Calculated properties

compound	space group	system	method	result	experiment
Fe3AlTe2	P63/mmc	-	r²SCAN	theoretical density 6.02 g/cm^3; energy relative to competing phases 143 meV per atom; atomisation energy per atom 3.80 eV/atom; total density of states (TDOS) at E_F 0.65 per eV per atom	-
MgZrCo4	F-43m	(100) surface	r²SCAN	work function φ 3.98 eV	-
BaLa2ZnSe4S	I4/mcm	-	r2SCAN+rVV10	volume per atom 26.4 Å3/atom	-
RbErO2	R-3m	-	r²SCAN	volume per atom 16.6 Å3/atom	volume = 16.66 Å³/atom (diffraction)
CaNi8Zn11Ge4	Imm2	-	r2SCAN+rVV10	bulk elastic modulus 131 GPa	-
Zr2Si3Te	Cmcm	-	r²SCAN	shear modulus 44 GPa; Young's modulus 105 GPa	-
ScInSe2	R-3m	-	r2SCAN+rVV10	shear modulus 9 GPa; Young's modulus 24 GPa	-
TiW4C5	R-3m	(01-15) surface	r²SCAN	surface energy γ 3.59 J m-2	-
CsTi3O6	C2/m	-	r²SCAN	energy relative to competing phases -15 meV per atom; total density of states (TDOS) at E_F 0.36 per eV per atom	-
Co7Al	Fm-3m	(111) surface	r²SCAN	surface energy γ 2.33 J m-2	-
Zr8Ru2N5	P4/mmm	face: (0 0 1)	r²SCAN	surface energy γ of the (001) face with its energetically favored termination 1.29 J m-2; WF of the (001) termination with the lowest surface energy 1.89 eV	-
CaW4Ru45Os6	P-6m2	-	r²SCAN	surface energy of the most stable facet and termination 1.06 J m-2; work function Φ for the most stable facet and termination 1.95 eV	-